{"compound": "2H-CuAlO2", "space_group": "P63/mmc", "method": "MACE-MPA-0 (machine-learned potential)", "average volume per atom [Å³ per atom]": 10.3, "measured": "volume = 9.99 Å³/atom (diffraction)"}
{"compound": "orthorhombic CHf2Si", "space_group": "Pmmn", "system": "P = 3 GPa", "method": "DFT-LDA", "average volume per atom [Å³ per atom]": 14.8}
{"compound": "Zn2SSe", "space_group": "P3m1", "system": "+1% biaxial strain in the (0001) plane", "method": "GGA-PBE", "average volume per atom [Å³ per atom]": 22.1}
{"compound": "orthorhombic AlGaInP3", "space_group": "Imm2", "system": "under biaxial strain of +3% in the (001) plane", "method": "revPBE", "average volume per atom [Å³ per atom]": 23.8}
{"compound": "tetragonal BaO8TiV2", "space_group": "I-4m2", "system": "P = 1.5 GPa", "method": "SevenNet-l3i5 (machine-learned potential)", "average volume per atom [Å³ per atom]": 14.0}
{"compound": "SnPb", "space_group": "Fm-3m", "method": "GGA-PBEsol", "average volume per atom [Å³ per atom]": 30.1}
{"compound": "orthorhombic BaNi5Sb3", "space_group": "Cmcm", "method": "GGA-PBE", "average volume per atom [Å³ per atom]": 18.6}
{"compound": "orthorhombic GaS4V", "space_group": "Cmcm", "system": "under biaxial strain of +0.8% in the (001) plane", "method": "PET-OMAD-S (machine-learned potential)", "average volume per atom [Å³ per atom]": 20.7}